Calculated properties

Mg5HgS4Se2 (P3m1, #156)
functional: DFT-PBEsol
formation energy from the elements: -1.1 eV per atom

Zr2In2C (R-3m, #166)
functional: AM05
remark: doubtful: it includes the strain energy of another functional's geometry
formation energy from the elements: -0.6 eV per atom

Ag6Cu (C2/m, #12)
functional: DFT-r2SCAN
formation energy from the elements: 0.0 eV per atom

Ga5Te6 (C2/m, #12)
functional: DFT-HSE06
formation energy from the elements: -0.2 eV per atom

Nb2MnIr2NiAl2 (P-4m2, #115)
functional: PET-OMat-S (machine-learned potential)
formation energy from the elements: -0.5 eV per atom

Ru3CoPtNi (P4mm, #99)
functional: DFT (LDA)
remark: doubtful: it includes the strain energy of another functional's geometry
formation energy from the elements: 0.2 eV per atom

IrPtNi3Al5 (P4mm)
functional: DFT-r2SCAN
formation energy from the elements: -0.8 eV per atom

MnAl2GeO6 (R3, #146)
functional: DFT-PBEsol
formation energy from the elements: -2.3 eV per atom

Ir4Ag3 (I4/mmm)
functional: DFT-HSE06
remark: doubtful: it includes the strain energy of another functional's geometry
formation energy from the elements: 0.2 eV per atom

Fe3Ni (Pm-3n)
functional: TM
remark: doubtful: it includes the strain energy of another functional's geometry
formation energy from the elements: 0.0 eV per atom

TiMoS2Te2 (P-6m2, #187)
functional: r²SCAN+rVV10
formation energy from the elements: -0.8 eV per atom

Rh5Sn3 (Cmmm)
functional: PET-MAD-S 1.6 (machine-learned potential)
formation energy from the elements: -0.4 eV per atom

MgCdSeTe (R3m, #160)
functional: PET-MAD-S 1.6 (machine-learned potential)
formation energy from the elements: -1.0 eV per atom

CuSe (C2/m, #12)
functional: RPA@r²SCAN
formation energy from the elements: -0.2 eV per atom
lab value: CuSe (P63/mmc): formation enthalpy = -0.205 eV per atom (at 298 K, by calorimetry)

Co3SiGe2 (P-3m1)
functional: RPA@PBEsol
remark: doubtful: it includes the strain energy of another functional's geometry
formation energy from the elements: 0.0 eV per atom

CuMnZrS4 (Imma, #74)
functional: DFT-PBEsol
formation energy from the elements: -1.0 eV per atom